Calculated properties

Task: estimate the DFT-r2SCAN result for Ruᵢ diffusion in fluorite-type calcium fluoride (charge state +1, unpaired electrons: 3) (remark: 1 of the search's elastic bands or relaxations gave no result, which could hide a lower path; r2SCAN's barrier changed by -0.36 eV from the smaller supercell to the larger, so it may not be converged in the cell's size).
Answer: barrier to long-range migration in three dimensions 2.65 eV

Q: What does DFT-HSE06 give for V_O in wollastonite (calcium metasilicate) in #2 (2i site at (0.24, 0.63, 0.52))?
A: The transition level ε(2+/0) measured from the VBM is 3.23 eV, the transition level ε(2+/0) measured down from the CBM is 3.43 eV, the transition level ε(0/1−) measured from the VBM is 6.60 eV and the transition level ε(0/1−) measured down from the CBM is 0.07 eV.

Q: What does DFT-r2SCAN give for ferroelectric LiTaO3 in R3c?
A: The E above hull is 0.0 meV/atom, the cohesive energy of the solid is 6.56 eV/atom, the ρ_calc is 7.45 g/cc and the formation energy with SOC is -2.943 eV/atom.
Measurements on it find a density of 7.454 g/cm³ (R3c) and a formation enthalpy of -1416 kJ/mol (rhombohedral, powder, 298 K, oxide melt solution calorimetry with thermochemical cycle).

Q: What does DFT-HSE06 give for the (001) facet of YSc₃O₆ in #11 (top layer O, then ScO, from the bulk band edges)?
A: The E_vac − E_CBM is 2.18 eV.